First-principles data

Compound & Space group & Case & Method & Remark & Result & measured \\
\hline
ZnAg$_2$SiS$_4$ & No. 7 & uniaxially strained by +1.5% along [001], zero transverse strain & B3PW91 & - & calculated E$_g$ 3.2 eV & unstrained ZnAg2SiS4 (monoclinic, Pc): band gap 3.28 eV (direct) \\
cubic TaSrO$_3$ & - & - & WC & - & electronic density of states near the Fermi level (within about 0.2 eV) 0.228 states/eV per atom & - \\
COSe & R3m & - & G0W0+BSE & - & lowest direct exciton binding energy 3.780 eV; excitation energy of the lowest-lying bright excitonic state 6.606 eV; refractive index at 589 nm including excitonic effects 1.615 & - \\
intermetallic Fe$_3$InCd$_2$ & No. 123 & - & PBEsol+DMFT & - & maximum dynamically screened moment of a d shell in the paramagnetic state 2.348 μ_B; max. d-shell μ$_{inst}$ 2.570 μ_B & - \\
molybdenum disulphide (MoS$_2$) & No. 187 & - & LDA & - & optical transition energy (median) 3.888 eV & - \\
Hf$_2$OCl$_5$ & No. 139 & - & WC & - & electronic density of states near the Fermi level (within about 0.2 eV) 0.298 states/eV per atom & - \\
ScCuSeTe & No. 160 & -3% uniaxial strain parallel to [11$\bar{2}$0] & GGA-PBEsol & - & energy relative to the unstrained structure 3.017 meV atom⁻¹; uniaxial tensile stress (negative in compression) -1.132 GPa & - \\
lanthanum gold germanide LaAu$_4$Ge$_3$ & No. 123 & - & r²SCAN+D3(BJ)-ATM+SOC & doubtful: it includes the strain energy of another functional's geometry & enthalpy of formation -0.4 eV atom⁻¹ & - \\
intermetallic Sc$_4$Ir$_3$ & No. 166 & +1% uniaxial strain parallel to [11$\bar{2}$0] & HSE & - & calculated E$_g$ 0.0 eV & - \\
intermetallic Co$_2$Pt$_2$Ni$_3$ & No. 166 & - & EAM (force field) & without LO-TO splitting & maximum zone-center phonon frequency (no LO-TO splitting) 295 1/cm & - \\
Mg2ScNi9 & R-3m & - & r²SCAN & - & net magnetization 0.2 Bohr magnetons per atom & - \\
Ti3Co2Cu & P4/mmm & +2.25% shear strain between [001] and [100] & HSE & - & calculated E$_g$ 0.0 eV & - \\
magnesium cadmium mercury sulfide Mg$_4$CdHgS$_6$ & No. 1 & cell parameters taken from Mg$_4$CdHgSe$_6$ & HSE & - & calculated minimum direct energy gap 2.626 eV & - \\
Pt$_2$NbSe$_4$STe & No. 8 & - & GGA-PBEsol & - & volume 21 Å³/atom & - \\
rubidium technetium oxide Rb$_3$TcO$_4$ & No. 121 & +2% uniaxial strain parallel to [100] & GGA-PBEsol & doubtful & hole eff. mass (directional harmonic avg.) 4.761 m_e & - \\
intermetallic TaFe$_6$Zn & No. 123 & - & GGA-PBEsol & - & calculated E$_g$ 0.0 eV & - \\
YInCl6 & C2/m & - & r²SCAN+D3(BJ) & - & average electron effective mass 1.02 m_e & - \\
Y$_3$Ca$_3$As$_2$PS$_3$ & No. 8 & - & r²SCAN & - & enthalpy of formation -2.1 eV atom⁻¹ & - \\
C$_6$Al$_2$Cl$_{10}$N$_2$S$_4$ & No. 2 & -1% uniaxial strain parallel to [001] & r²SCAN+D3(BJ) & doubtful & average electron effective mass 2.09 m_e & - \\
PbLa3N2 & I4/mmm, No. 139 & - & HSE & - & electronic density of states near the Fermi level (within about 0.2 eV) 0.347 states/eV per atom & - \\
hcp copper & - & - & MACE-MPA-0 (machine-learned potential) & - & volume 12 Å³/atom & Cu (Fm-3m): volume 11.81 Å³/atom (diffraction) \\
silver aluminum selenide AgAl$_2$Se$_4$ & No. 111 & cell parameters taken from AgAl$_2$Te$_4$ & LDA & - & K$_0$ 14 GPa & - \\
Sr2Fe3O5 & Immm & - & MACE-MPA-0 (machine-learned potential) & - & lowest zone-center optical phonon frequency (negative if imaginary) 36.37 1/cm & - \\
LaGa & Pm-3m & - & vdW-DF3-opt2 & - & volume 26 Å³/atom & - \\